DFT results

According to PBEsol, Al₇ScN₈ [Cm] (shear strain of +3% between the [100] and [001] directions) has an energy relative to the unstrained cell of 3.152 meV/atom and a shear stress of 3.098 GPa.

At the PBE+U level, VCoCa₃O₆ [C2/c] shows a net magnetic moment of 0.36 μB per atom.

According to GLLB-SC, Al₂ScGaO₆ [R3] (-1.5% equibiaxial strain in (0001)) has a theoretical smallest direct gap of 8.075 eV.

According to PBE+D3, Mg3Zn4O7 [R3m] (R3m order with 29% unlike pairs) has a hole mass (harmonic mean over directions) of 0.883 m_e.

At the SevenNet-0 (machine-learned potential) level, TiSiN₂O [Cc] shows a lowest optical phonon at the zone centre (negative if imaginary) of 130.8 cm⁻¹.

At the PBE level, Ti₂CN [P-3m1] (uniaxial strain ε = +2.25% along [0001]) shows a volume of 10.1 Å³ per atom.

At the r2SCAN level, GeSiO₄ [I-4] (+1.2% equibiaxial strain in (110)) shows a lattice constant c of 7.549 Å, a density of 2.920 g/cm³, a mean distance to the nearest neighbour of 1.642 Å, a shortest distance from Si to its first shell of neighbours of 1.622 Å, a longest distance from Si to its first shell of neighbours of 1.623 Å and a strain normal to the (110) plane of -0.615 %.

At the r2SCAN level, MnTi₃ [Pm-3m] (remark: doubtful) shows a theoretical band gap of 0.00 eV.

According to PET-OMAD-S+D3(BJ) (machine-learned potential), Al₈Se₇S [Pm] has a lowest optical phonon at the zone centre (negative if imaginary) of 29.34 cm⁻¹.

At the PBEsol level, V₂CrInO₈ [C2/m] shows a largest spin moment on one atom of 2.634 μB.

At the SevenNet-0 (machine-learned potential) level, BaSrAl8 [Cmmm] (+1.6% uniaxial strain along [100]) shows a lowest optical phonon at the zone centre (negative if imaginary) of 33.88 cm⁻¹.

According to PBE+D3(BJ), CdLi₂SiS₄ [I-4] ([001] axis strained by -3%, remaining dimensions unchanged) has a theoretical band gap of 3.45 eV. In experiments on unstrained CdLi2SiS4 (orthorhombic, Pmn21), the band gap is 3.76 eV.

At the PBEsol level, Hf₃Sr₂BaO₉ [P-3m1] shows a formation energy of -3.49 eV per atom.

According to PBEsol, Al₄CuNi₂Co [Pmmm] (uniaxial strain ε = +0.75% along [001]) has a lattice constant a of 2.855 Å, a lattice constant b of 5.726 Å, a lattice constant c of 5.826 Å, a density of 6.064 g/cm³, a mean distance to the nearest neighbour of 2.475 Å and a shortest distance from Co to its first shell of neighbours of 2.475 Å.

At the PBEsol level, cubic strontium disilicide (-1.5% equibiaxial strain in (111)) shows a volume of 22.4 Å³ per atom. As measured, unstrained SrSi2 (P4332) has a volume of 23.04 Å³/atom (diffraction).

According to PET-OMat-S (machine-learned potential), CuRu₃ [Pmm2] has a shear modulus (Hill average) of 112.4 GPa, a Young's modulus (Hill average) of 293.8 GPa, a Poisson's ratio (Hill average) of 0.307, a longitudinal speed of sound in a polycrystal of 5.965 km/s, a transverse speed of sound in a polycrystal of 3.147 km/s and an elastic Debye temperature of 440.8 K.

At the PBE level, Ni₂CoMn [F-43m] (remark: doubtful) shows a density of states within about 0.2 eV of the Fermi level of 1.378 states/eV per atom.

According to LDA, Ga₂ZnS₂Se₂ [Cmm2] (remark: doubtful) has a volume of 21.1 Å³ per atom.

At the PBEsol level, Pb₂CdSrS₆ [I-42m] shows a density of states within about 0.2 eV of the Fermi level of 0.205 states/eV per atom.

According to PBE, Ga₄Au [Ccce] has a formation energy of -0.11 eV per atom.

At the PBE level, Cr₂Mo₃B [P4₁32] shows a largest spin moment on one atom of 0.000 μB.

At the rSCAN level, SnPb₆Se₇ [R-3] (remark: doubtful: it includes the strain energy of another functional's geometry) shows a formation energy of -0.64 eV per atom.

According to PBEsol, Nb₂TiN₃ [I4/mmm] (using the HfNb₂N₃ cell parameters) has a density of states within about 0.2 eV of the Fermi level of 0.516 states/eV per atom.

According to SevenNet-0 (machine-learned potential), GaBP₂ [P3m1] (+2% equibiaxial strain in (0001)) has a volume of 16.1 Å³ per atom.

At the PBEsol level, Al₂GaAs₃ [I-4m2] shows a density of 4.217 g/cm³, a mean distance to the nearest neighbour of 2.458 Å, a lattice constant a of 4.019 Å, a lattice constant c of 16.99 Å and a mean distance from the As site to its 4 nearest neighbours of 2.458 Å.

According to PBEsol, In₃PAsSb [Cm] has a volume of 29.2 Å³ per atom.

According to r2SCAN, PbCrO4 [Pnma] has a theoretical band gap of 2.02 eV. In experiments on PbCrO4 (P21/c), the band gap is 2.3 eV.

At the PBE level, Ga₂In₂SeTe₃ [Fmm2] (-1.5% equibiaxial strain in (100)) shows a volume of 29.4 Å³ per atom.

At the GFN1-xTB (tight binding) level, Ga3AlN4 [P-43m] (-2% biaxial strain in the (001) plane) shows a volume of 12.5 Å³ per atom.

According to r2SCAN, ScN [Fm-3m] (at 16 GPa) (remark: doubtful: the gap is so narrow that the bands may be crossed or inverted) has a theoretical smallest direct gap of 1.086 eV. In the lab, ScN (rock-salt, Fm-3m) at ambient pressure shows a smallest direct gap of 2.1 eV.

According to MACE-MPA-0 (machine-learned potential), In₂Sc₃YN₆ [Cm] (uniaxial strain ε = -0.75% along [100]) has an energy relative to the unstrained cell of 0.463 meV/atom and a uniaxial stress, positive in tension of -1.612 GPa.

At the PET-OMat-S (machine-learned potential) level, Ni₃PtGe₂Si₂ [Pm] (remark: without LO-TO splitting) shows a highest zone-center phonon frequency of 352 cm⁻¹.